Computed values

* orthorhombic Fe2PdNi (Pmm2): DFT-PBEsol net magnetic moment 1.60 μB/atom
* PtCu (P4mm), -4.5% uniaxial strain along [100], other dimensions held: PET-OMAD-S (machine-learned potential) energy relative to the unstrained cell 33.94 meV/atom, uniaxial stress, positive in tension -20.42 GPa
* CsCl-type GdCd (Pm-3m): DFT-PBEsol density 8.743 g/cm³, mean distance to the nearest neighbour 3.216 Å, lattice constant a 3.714 Å, mean distance from the Gd site to its 8 nearest neighbours 3.216 Å; vs observed: a = 3.75 Å (powder, X-ray diffraction)
* cubic cesium auride (CsAu) (Pm-3m): DFT (LDA) computed smallest direct gap 1.079 eV